We ran r²SCAN+D3(BJ)-ATM on C18H12N4 (space group P-1) (external pressure of 0.5 GPa) (remark: doubtful) and found that its mh* (harmonic average over directions) is 0.711 m_e.

When Hf3SSeTe4 (space group P3m1) (biaxial ε∥ = -1.6%, (0001) plane) is calculated with rev-vdW-DF2, the calculated bandgap is 0.0 eV.

When Pt5Yb (space group Cm) (biaxial ε∥ = +1%, (001) plane) is calculated with hybrid DFT (HSE06), the electronic DOS in a window of about ±0.2 eV centered on the Fermi energy is 0.821 states/eV per atom.

When Cd3Mg2STe4 (space group Cm) is calculated with hybrid DFT (HSE06), the bulk modulus B0 is 41 GPa.

We ran DFT (LDA) on Al2C3Zr2 (space group C2/m) (remark: doubtful: it includes the strain energy of another functional's geometry) and found that its ΔHf is -0.4 eV per atom.

When Ag2AuRbS2 (space group C2/m) (C2/m atomic arrangement with 33% mixed pairs) is calculated with DFT (r2SCAN), the mh* (harmonic average over directions) is 0.556 m_e and the energy measured from that of the C2/m ordering with an unlike-pair fraction of 67% is 8.110 meV/atom.

We ran DFT (r2SCAN) on In7Zn5 (space group Pmm2) (lattice parameters set to In7Sn5 values) and found that its average distance from each atom to its closest neighbor is 2.835 Å and its avg. NN distance at the Zn site (12 neighbors) is 3.149 Å.

We ran HSE12s on VPt2S6 (space group P-3m1) (at 4 GPa) and found that its calculated bandgap is 0.0 eV.

When Cl6HgRbTl (space group P312) is calculated with hybrid DFT (HSE06), the mass density is 3.894 g/cm³, the average distance from each atom to its closest neighbor is 2.694 Å, the lattice parameter a is 6.893 Å, the c-axis length is 7.286 Å and the avg. NN distance at the Rb site (6 neighbors) is 3.345 Å.

We ran DFT (r2SCAN) on hexagonal zirconium monoxide (space group P-62m) and found that its ΔHf is -3.0 eV per atom.

We ran HSE06+D3 on alpha-CF4 (space group C2/c) and found that its electron effective mass m* is 0.67 m_e.

Experimentally, unstrained Y2Zn17 (R-3m) has a volume of 16.07 Å³/atom (diffraction). When Y2Zn17 (space group R-3m) (biaxial ε∥ = +2.4%, (0001) plane) is calculated with DFT (LDA), the volume per atom is 15 A^3/atom.

When AgF3K2 (space group P-3m1) is calculated with DFT (r2SCAN), the ΔHf is -2.3 eV per atom.

When S7SnTeW3 (space group P3m1) is calculated with r²SCAN+D3(BJ), the volume per atom is 20 A^3/atom.

We ran DFT-PBEsol on AgBiSr2 (space group P4/mmm) (initial symmetry P4/mmm, configuration 2) and found that its ΔHf is -0.6 eV per atom.

When Ir5Ni (space group Cmmm) is calculated with DFT-PBEsol, the calculated bandgap is 0.0 eV.

We ran DFT (r2SCAN) on Al2S5SeZn3 (space group R3) (biaxial ε∥ = +2%, (0001) plane) and found that its volume per atom is 22 A^3/atom.

When FeRu7 (space group Fm-3m) is calculated with rSCAN, the electronic DOS in a window of about ±0.2 eV centered on the Fermi energy is 0.963 states/eV per atom, the degree of spin polarisation around EF is -2.13 % and the largest atomic spin magnetic moment is 2.728 Bohr magnetons.

We ran DFT-PBEsol on Lu6SSeTe (space group Cm) and found that its calculated bandgap is 0.0 eV.

When C9H3Br2NO2S (space group C2/c) is calculated with rVV10, the electron effective mass m* is 6.12 m_e.

When URuGa5 (space group P4/mmm) is calculated with PBEsol+SOC (remark: not the ground state; doubtful), the largest atomic spin magnetic moment is 0.853 Bohr magnetons.

We ran PET-OMAD-S (machine-learned potential) on Au2CuIn (space group I-4m2) and found that its lowest q = 0 optical phonon frequency ν_opt (minus sign if imaginary) is 71.89 cm^-1.

When CdZn2SeTe2 (space group P3m1) (+0.75% uniaxial strain along [11-20]) is calculated with WC, the strain-induced change in total energy is 0.270 meV/atom and the uniaxial stress σ (positive in tension) is 0.389 GPa.

When PtCo4Pd (space group P3m1) is calculated with DFT (LDA), the electronic DOS in a window of about ±0.2 eV centered on the Fermi energy is 0.830 states/eV per atom, the degree of spin polarisation around EF is -56.13 % and the largest atomic spin magnetic moment is 1.838 Bohr magnetons.

When CsNa2NbO4 (space group I-42m) is calculated with WC (remark: doubtful), the mh* (harmonic average over directions) is 2.364 m_e.

We ran DFT (r2SCAN) on MgNbO6Sr2 (space group C2/m) and found that its ΔHf is -3.0 eV per atom.

When a sheet of B2NSb (+0.75% biaxial strain in its plane) is calculated with DFT (r2SCAN) (remark: without LO-TO splitting), the highest optical phonon frequency at Γ is 1112 cm^-1.

We ran DFT (r2SCAN) on Ca2HfTi3Ir4 (space group C222) and found that its ΔHf is -0.8 eV per atom.

We ran Stillinger-Weber (force field) on ordered Cd0.2Zn0.8Se0.2Te0.8 (space group Cm) (shear strain of +2.4% between the [0001] and [1-100] directions) and found that its strain-induced change in total energy is 1.119 meV/atom and its shearing stress (τ) is 0.528 GPa.

When Cu4O6PbSr (space group C2/m) (-1.5% axial strain in the [100] direction) is calculated with GAM, the volume per atom is 15 A^3/atom.

When bismuth selenochloride (space group P2_1/m) is calculated with r²SCAN+rVV10, the ΔHf is -0.8 eV per atom.

When C2TaTi3V2 (space group Pmm2) is calculated with MS0, the ΔHf is 0.2 eV per atom.